Compound  Space group  experiment  Method  Remark  Isotropic shear modulus [GPa]  Polycrystalline Young's modulus E [GPa]  Isotropic Poisson's ratio  Elastic tensor component C11 [GPa]  Elastic tensor component C12 [GPa]  Elastic tensor component C13 [GPa]
c-BN  -  shear modulus = 409 GPa (cubic), Young's modulus = 850 GPa (cubic, ceramic, 298 K), Poisson's ratio = 0.12 (cubic), C11 = 820 GPa (cubic, 298 K), C12 = 190 GPa (cubic (c-BN))  r2SCANh  -  412  921  0.117  841  181  181
alpha-NiS  P6_3/mmc  -  PBE+U  -  38.3  101  0.319  154  72.1  57.2
L12-ordered Pt3Co  -  C11 = 297 GPa (L12 ordered (Cu3Au type), single crystal, 300 K, inelastic neutron scattering)  DFT-LDA  -  117  308  0.322  404  231  231
orthorhombic CsPbBr3  Pnma  Young's modulus = 15.8 GPa  optB86b-vdW  it relaxed far from the starting structure  6.67  17.8  0.333  31.1  13.3  17.6